Calculated properties

Formula; Space group; Case; experiment; Method; Remark; Result
O₆Ti₃V; R3, no. 146; +2.25% uniaxial strain along [11-20]; -; GGA-PBEsol; -; "largest spin moment on one atom 1.597 μB; energy relative to the unstrained cell 3.220 meV/atom; uniaxial stress, positive in tension 4.783 GPa"
Cd₃Mn₂O₇; I4/mmm, no. 139; -; -; r²SCAN; -; largest spin moment on one atom 2.750 μB
Co3Mn2RuO8; C2/m; -; -; r²SCAN; -; largest spin moment on one atom 3.790 μB
CrNaSe₂; R3̄m, no. 166; on the lattice of NaCrS2; -; GGA-PBEsol; -; largest spin moment on one atom 2.865 μB
MnO; Pmc2₁, no. 26; -; MnO (Fm-3m): ordered moment 5 μB (for Mn, neutron diffraction); BLYP+U; -; largest spin moment on one atom 4.500 μB
B₆Fe₁₂Gd; R3̄m, no. 166; -; -; PBE+U; -; largest spin moment on one atom 6.990 μB
MnN₂Si; Pna2₁, no. 33; -; -; revPBE; -; largest spin moment on one atom 4.079 μB
TiNiAl2; Fm-3m; at 4.5 GPa; -; GGA-PBE; doubtful; largest spin moment on one atom 0.000 μB
AsBiCaMn; I4/mmm, no. 139; +1.5% biaxial strain in the (001) plane; -; DFT-LDA; -; largest spin moment on one atom 3.991 μB
AgF₆FeK₂; Fm3̄m, no. 225; -; -; r²SCAN; not the ground state; largest spin moment on one atom 4.234 μB
magnetite (Fe₃O₄); -; -; ordered moment 3.82 μB (single crystal, for Fe, 298 K, A (tetrahedral) site, 1.2% Ti, room temperature uncertain); HSE; -; largest spin moment on one atom 4.002 μB
CdCl2-type Cl₂Ni; -; -1% biaxial strain in the (0001) plane; unstrained Cl2Ni (CdCl2 type, R-3m): ordered moment 2.11 μB (for Ni); rev-vdW-DF2; -; "largest spin moment on one atom 1.418 μB; energy relative to the unstrained cell 1.835 meV/atom; mean in-plane stress, positive in tension -1.249 GPa"
TlMnO3; P63cm; -; -; PBE+U; -; largest spin moment on one atom 3.950 μB
alpha-O₅SV; P4/n, no. 85; spins ferromagnetic; -; B3LYP; -; largest spin moment on one atom 1.030 μB
CuNiGe2O6; C2/c; -; -; PBE+U; -; largest spin moment on one atom 1.810 μB
Cl₂NiO₂Sn; -; 2D slab, +1.5% uniaxial strain along a shortest lattice vector, other dimensions held; -; HSEsol; -; largest spin moment on one atom 1.664 μB
Co₂Ge₂SiTi₃; Cmcm, no. 63; -; -; GGA-PBE; -; largest spin moment on one atom 0.000 μB
Cl₃Ti; -; 2D slab; -; r2SCAN+rVV10; -; largest spin moment on one atom 0.884 μB
CrLiO₆Si₂; C2/c, no. 15; spins ferromagnetic; CrLiO6Si2 (P21/c): ordered moment 2.06 μB (for Cr, by neutron diffraction); r²SCAN; doubtful; largest spin moment on one atom 2.387 μB
Mn₃O₁₆P₄Sn; Pm, no. 6; -; -; PBE+U; -; largest spin moment on one atom 4.600 μB
CdMnS₂; Cm, no. 8; +0.8% uniaxial strain along [100]; -; GGA-PBEsol; -; "largest spin moment on one atom 4.269 μB; energy relative to the unstrained cell 0.195 meV/atom; uniaxial stress, positive in tension 0.377 GPa"
NiPSe3; R3; +1.5% biaxial strain in the (0001) plane, other dimensions held; -; DFT-LDA; -; largest spin moment on one atom 0.931 μB
Cl₄Cr₄OS₃; Pmm2, no. 25; -; -; rev-vdW-DF2; -; largest spin moment on one atom 2.991 μB
ClFeO; P2/c, no. 13; -1.5% uniaxial strain along [100]; -; GGA-PBE; -; largest spin moment on one atom 3.644 μB
Mn₇Na₅O₁₆; P2/m, no. 10; -; -; PBE+U; -; largest spin moment on one atom 4.000 μB
CoCrO₃; R3c, no. 161; -; -; r²SCAN; -; largest spin moment on one atom 2.860 μB
Cr₂K₂O₁₃Ta₄; C2/m, no. 12; -; -; PBE+U; -; largest spin moment on one atom 3.730 μB
CrPS₄; C2/m, no. 12; -1.5% biaxial strain in the (001) plane; CrPS4 (C2/m): ordered moment 2.8 μB (for Cr, give or take 0.1, at 3 K, by neutron diffraction, on a powder); r²SCAN; -; largest spin moment on one atom 2.743 μB
MnO₃Sr; C222₁, no. 20; +1.5% biaxial strain in the (001) plane; MnO3Sr (C2221): ordered moment 2.27 μB (for Mn, at a low temperature, by neutron diffraction, on a powder); GGA-PBE; not the ground state; largest spin moment on one atom 2.772 μB
SrV4O10; P-1; -; -; PBE+U; -; largest spin moment on one atom 1.010 μB
LuSn₂V₄; Pnnm, no. 58; -; -; GGA-PBE; -; largest spin moment on one atom 0.540 μB
MnAl4; Im-3m; on the lattice of MnGa4; -; DFT-LDA; -; largest spin moment on one atom 0.457 μB